Computed values

tetragonal PdAu₂Zn₅ [I4/mmm] by r²SCAN => E_form -0.26 eV/atom
triclinic CuS₂C₂O₆F₆ [P-1], uniaxial strain ∥ [010]: -1% by rev-vdW-DF2 => magnetic moment 0.06 μ_B/atom
tetragonal ruthenium dioxide (RuO₂) [P4₂/mnm], (110) biaxial strain, ε = +1% by GFN1-xTB (tight binding) => cell volume per atom 10.7 Å3/atom [expt.: unstrained RuO2 (P42/mnm): volume = 10.45 Å³/atom (diffraction)]
orthorhombic Sr₄AuZn₃ [Pmm2] by PBEsol => frequency of the lowest Γ-point optical mode (negative values denote imaginary frequencies) 42.19 cm-1
V6WFe [Amm2], -0.5% biaxial strain in the (001) plane by SevenNet-l3i5 (machine-learned potential) => elastic strain energy 0.489 meV per atom, mean in-plane stress σ_∥ (positive = tensile) -1.165 GPa
tetragonal Tl₂InBr₄Cl [I4mm] by r²SCAN => density 5.020 g cm⁻³, mean nearest-neighbour (NN) spacing 2.756 Å, length of lattice vector a 7.782 Å, length of lattice vector c 9.598 Å, average nearest-neighbor distance at the 10-coordinate Tl site 3.715 Å
MoO3-II [P21/m], +1.5% uniaxial strain along [100] by r2SCAN+rVV10 => length of lattice vector a 3.961 Å, unit-cell edge length b 3.679 Å, length of lattice vector c 6.999 Å, density 4.825 g cm⁻³, mean nearest-neighbour (NN) spacing 1.759 Å, minimum first-shell distance around Mo 1.675 Å [expt.: MoO3 (P21/m): a = 3.954, b = 3.687, c = 7.095 Å (on the paper's own axes); unstrained MoO3 (Pnma): density = 4.632 g/cm³]
orthorhombic Fe₁₁Si [Cmmm], under 9 GPa pressure by r²SCAN => length of lattice vector a 3.969 Å, unit-cell edge length b 11.93 Å, length of lattice vector c 5.591 Å, density 8.059 g cm⁻³, mean nearest-neighbour (NN) spacing 2.420 Å, minimum first-shell distance around Fe 2.414 Å
tetragonal MgCdSc₃Ag [I4/mmm], (110) biaxial strain, ε = +1% by r2SCAN+SOC => electronic density of states near the Fermi level (within about 0.4 eV) 0.876 states/eV per atom
2H-strontium nickelate, uniaxial strain ∥ [1-100]: +1.5% by r²SCAN (remark: doubtful) => hole eff. mass (directional harmonic avg.) 3.757 m0
tetragonal Cd₃Zn₂S₅ [I-4m2] by r²SCAN => length of lattice vector a 3.992 Å, length of lattice vector c 28.78 Å, density 4.550 g cm⁻³, mean nearest-neighbour (NN) spacing 2.429 Å
Bi4Ge3O12 [I4/mmm], +4.5% uniaxial strain along [110] by r2SCAN+D3(BJ) => lowest photon energy hν with α ≥ 10 μm⁻¹ 4.168 eV, reflectance (589 nm) 18.83 %, index of refraction at 589 nm 2.533, optical constant k at λ = 589 nm 0.001, index of refraction at 193 nm 2.549, optical constant k at λ = 193 nm 1.636 [expt.: unstrained Bi4Ge3O12 (phase not stated): refractive index = 2.15 (emission peak 480 nm)]
orthorhombic VMo₄Sn [Cmmm], under 3 GPa pressure by PBEsol => cell volume per atom 15.4 Å3/atom
rhombohedral Pb₂AuO₂I [R-3m] by MACE-MPA-0 (machine-learned potential) => bulk modulus B 50 GPa
monoclinic Al₂TeS₄ [C2/m], cell parameters taken from In₂TeS₄ by PET-OMat-S+D3(BJ) (machine-learned potential) => G_Hill 10.35 GPa, polycrystalline Young's modulus (Hill) 21.03 GPa, polycrystalline Poisson's ratio ν (Hill average) 0.016
cubic ScSn₂TaO₆ [Fm-3m] by TPSS => effective mass of electrons 0.24 m0
tetragonal Mo₆AlSi [P4/mmm] by LDA => calculated band gap E_g 0.00 eV
B2 WMo, (001) biaxial strain, ε = +1% by PBEsol => calculated band gap E_g 0.00 eV
trigonal SnGeC₄ [P3m1] by PBEsol => E_form 1.11 eV/atom
orthorhombic Zr₂N₂Te [Immm] by PET-OMAD-S (machine-learned potential) => cell volume per atom 19.2 Å3/atom
α-TiPt, (100) biaxial strain, ε = +1% by PBEsol => cell volume per atom 15.3 Å3/atom [expt.: unstrained TiPt (Pm-3m): volume = 16.26 Å³/atom (diffraction)]
Nb3MnFe2 [P4/mmm] by PBEsol (remark: doubtful) => electronic density of states near the Fermi level (within about 0.2 eV) 0.717 states/eV per atom, highest spin magnetic moment among all atomic sites 1.134 μB
orthorhombic Hg₂SeTe [Pmmn] by HSE06 => electronic density of states near the Fermi level (within about 0.2 eV) 0.368 states/eV per atom
LiNbO3-type MgTiO3 [R3c], +2% biaxial strain in the (0001) plane by AM05 (remark: doubtful) => effective mass of electrons 1.92 m0